Computed values

- GeSi3C3Sn in Pm, +1.5% uniaxial strain along [001], other dimensions held: TPSS N(E) within ~0.4 eV of E_F 0.091 states/eV per atom
- Ag5LiF6 in P-3m1: DFT-LDA N(E) within ~0.4 eV of E_F 0.101 states/eV per atom
- Hf3Mo2CrN6 in P3m1: DFT (PBE) (remark: not the ground state) N(E) within ~0.4 eV of E_F 0.410 states/eV per atom, spin polarization around the Fermi energy 5.05 %, maximum spin magnetic moment on a single atom 1.990 μB
- ZrHfSi2 in Pm, with the lattice vectors of ZrTiSi2: DFT (PBEsol) N(E) within ~0.4 eV of E_F 0.264 states/eV per atom
- TaZrN2 in P-6: DFT (PBEsol) N(E) within ~0.4 eV of E_F 0.403 states/eV per atom
- Ni9Al2Ge in P4/mmm: r2SCAN meta-GGA (remark: doubtful) N(E) within ~0.4 eV of E_F 0.590 states/eV per atom, spin polarization around the Fermi energy -45.46 %
- Cr3P in I-42m, -3% biaxial strain in the (110) plane: PW91 N(E) within ~0.4 eV of E_F 0.961 states/eV per atom
- Mg10TlGa in C2: PBE+D3(BJ) N(E) within ~0.4 eV of E_F 0.343 states/eV per atom
- Re2WMoTe8 in Pm: r2SCAN+rVV10 N(E) within ~0.4 eV of E_F 0.361 states/eV per atom
- Sn3Si5C4Ge4 in P3m1: DFT-LDA N(E) within ~0.4 eV of E_F 0.188 states/eV per atom
- HfZrNb2Se8 in Pmm2, under an applied pressure of 7.5 GPa: DFT-LDA N(E) within ~0.4 eV of E_F 0.421 states/eV per atom
- Rh3Cu4Al5 in Cmm2: DFT (PBEsol) N(E) within ~0.4 eV of E_F 0.447 states/eV per atom
- Ti2W2AlC3 in P3m1: revPBE N(E) within ~0.4 eV of E_F 0.291 states/eV per atom
- Si3Sb4 in Fd-3m: DFT (PBEsol) N(E) within ~0.4 eV of E_F 0.597 states/eV per atom
- HfZr2Ni3 in Amm2, +2.4% [100] uniaxial strain: DFT (PBEsol) N(E) within ~0.4 eV of E_F 0.790 states/eV per atom
- CuMnO2 in P4/mmm, at 4.5 GPa: DFT (PBE) N(E) within ~0.4 eV of E_F 0.407 states/eV per atom, maximum spin magnetic moment on a single atom 4.090 μB; vs measured: CuMnO2 (triclinic, magnetically ordered, P-1) at ambient pressure: ordered moment = 3.05 μB (powder, for Mn, earlier neutron diffraction)
- HfZr4TiN6 in Cm: r2SCAN meta-GGA N(E) within ~0.4 eV of E_F 0.282 states/eV per atom
- Bi4SeS in Pc: rVV10 N(E) within ~0.4 eV of E_F 0.476 states/eV per atom
- HfW2TaSi4 in Pm: r2SCAN meta-GGA N(E) within ~0.4 eV of E_F 0.433 states/eV per atom
- BaHgFeAs2 in F222: DFT (PBEsol) (remark: doubtful) N(E) within ~0.4 eV of E_F 0.754 states/eV per atom
- AgCuAl3 in P3m1, biaxially strained by -2.4% in the (0001) plane: DFT (PBE) N(E) within ~0.4 eV of E_F 0.278 states/eV per atom
- Ta2NbCo9 in P-3m1: TPSS N(E) within ~0.4 eV of E_F 0.947 states/eV per atom
- Pt10Tl2AsP in Pmmm, -2.4% [100] uniaxial strain: revPBE N(E) within ~0.4 eV of E_F 0.247 states/eV per atom
- RuCo2NiSi8 in C2/m, at 3 GPa: DFT-LDA N(E) within ~0.4 eV of E_F 0.363 states/eV per atom